First-principles data

Cd2Zn3Se5 in R3m, (11-20) surface, 6.1 Å film by HSE06 -> computed minimum direct band gap 2.614 eV
orthorhombic strontium calcium magnesium phosphide (SrCaMgP2) in Cmc2_1 by PBEsol -> computed minimum direct band gap 1.270 eV
orthorhombic SrAu2SiSe4 in I222 by PBEsol -> computed minimum direct band gap 0.775 eV
lead chloride, (001)-oriented slab, ca. 9 Å thick, outermost chlorine exchanged for fluorine by HSE06@PBE -> computed minimum direct band gap 4.978 eV
tetragonal francium hafnium telluride (Fr4HfTe4) in I-42m by HSE06 -> computed minimum direct band gap 2.973 eV, orientationally averaged effective hole mass (harmonic average) 1.507 mₑ
tetragonal Pb2Sn2S3Se in P4mm, (110) slab, film thickness 8.8 Å by HISS+SOC -> computed minimum direct band gap 0.990 eV
triclinic scandium thiophosphate in P-1, 2D slab, thickness of 2 layers by r2SCAN+D3(BJ) -> computed minimum direct band gap 2.224 eV
Cd3SSe2 in P63mc, (10-10) surface, 7.3 Å film by HSE06 -> computed minimum direct band gap 2.225 eV
trigonal AlAsSiS in P3m1, 2D slab, thickness of 2 layers by evGW0@r2SCAN -> computed minimum direct band gap 3.137 eV
orthorhombic calcium titanium nitride (CaTiN2) in Pmmn, (100) slab, film thickness 5.4 Å by r2SCAN+rVV10 -> computed minimum direct band gap 2.020 eV
monoclinic Bi4Sb2SeTe8 in Cm, 2D slab, thickness of 2 layers by HSE06+D3(BJ) -> computed minimum direct band gap 0.937 eV
Ba3In2Bi4, (010) film, about 7 Å thick (on the ordered crystal's own axes), with Al for the outermost In by WC -> computed minimum direct band gap 0.384 eV
CdHg4Se3Te2 in Imm2, (100) surface, 8.9 Å film by vdW-DF3-opt2 -> computed minimum direct band gap 0.496 eV
monoclinic ordered PtS1.5Se0.5 in Cm by r2SCAN+D3(BJ)+SOC -> computed minimum direct band gap 0.660 eV
monoclinic lanthanum niobate in P2/c, (010) slab, film thickness 5.7 Å by HSEsol+SOC -> computed minimum direct band gap 5.906 eV; vs experiment: bulk LaNbO4 (monoclinic fergusonite, C2/c): band gap 4.35 eV (powder, UV-vis diffuse reflectance)
rhombohedral Ge2HfTiO6 in R3m, (11-20) slab, film thickness 8.4 Å by HSE06 -> computed minimum direct band gap 2.339 eV